{"formula": "Ca2GeO4", "sg": "Cmce, no. 64", "xc": "r²SCAN", "volume [Å3/atom]": 11.6, "experimental value": "Ca2GeO4 (Pnma): volume 14.46 Å³/atom (295 K, diffraction)"}
{"formula": "Sc9W11Ge4Si12", "sg": "Pm, no. 6", "xc": "r²SCAN", "calculated VBM–CBM gap [eV]": 0.00}
{"formula": "Li4Pd2GeTe", "sg": "P-4m2, no. 115", "xc": "r²SCAN+rVV10", "net magnetization [Bohr magnetons per atom]": 0.00}
{"formula": "InP6N11", "sg": "Cm, no. 8", "xc": "HSE", "volume [Å3/atom]": 10.9}